First-principles data

We ran WC on Cu₂ZnSnS₄ (CZTS) [No. 82] and found that its lowest zone-center optical phonon frequency (negative if imaginary) is 76.54 cm-1.

When AtSY [No. 11] (constrained to the BiSAt lattice) is calculated with DFT (PBEsol), the lowest zone-center optical phonon frequency (negative if imaginary) is 38.10 cm-1, the ε_∞ (isotropic average) is 5.117 and the zero-frequency electronic refractive index (directional average) is 2.262.

We ran RPA@PBEsol on intermetallic Pt₂RhAl [No. 123] (remark: doubtful: it includes the strain energy of another functional's geometry) and found that its formation energy from the elements is -0.66 eV per atom.

We ran DFT (r2SCAN) on C₂Cr₄GeLa₂Si₃ [No. 107] and found that its magnetization M is 0.57 μ_B/atom.

When Y2Sc2InN5 [Immm] is calculated with DFT (PBEsol), the CBM effective mass is 0.29 m₀.

We ran PET-OMAD-S (machine-learned potential) on strontium rhodium antimonide (SrRhSb) [No. 194] (remark: without LO-TO splitting) and found that its ω_max(Γ) is 230 cm-1.

We ran PET-OMat-S (machine-learned potential) on tantalum palladium phosphide (TaPd₂P₂) [No. 164] and found that its volume per atom is 15.9 A^3/atom.

When titanium platinum phosphide (TiPt₅P) [No. 123] (constrained to the ScPt₅P lattice) is calculated with OFR2, the density of electronic states g(E) within roughly 0.2 eV on either side of the Fermi level is 0.593 states/eV per atom.

When huanzalaite (magnesium tungstate) (under biaxial strain of -2% in the (001) plane) is calculated with PET-OMAD-S (machine-learned potential) (remark: without LO-TO splitting), the ω_max(Γ) is 916 cm-1. Experiment gives unstrained MgWO4 (P2/c) a highest zone-centre phonon of 917 cm⁻¹ (Raman spectroscopy).

We ran DFT (r2SCAN) on Ca3SeC3 [P-6m2] and found that its CBM effective mass is 1.20 m₀.

We ran DFT (r2SCAN) on GeSi₇ [No. 121] and found that its lattice parameter a is 5.465 Å, its unit-cell parameter c is 10.93 Å, its mass per unit volume is 2.740 g cm⁻³, its mean nearest-neighbour distance is 2.359 Å, its shortest Ge nearest-neighbour distance is 2.397 Å and its maximum distance from Ge to its first-shell neighbors is 2.397 Å.

When Cs2AuH5 [I4mm] is calculated with DFT (PBEsol), the harmonic mean of the directional hole effective masses is 1.263 m₀, the shear modulus (VRH average) is 5.08 GPa, the modulus of elasticity (Hill average) is 13.33 GPa, the second-order elastic constant C11 is 17.93 GPa and the second-order elastic constant C12 is 7.96 GPa.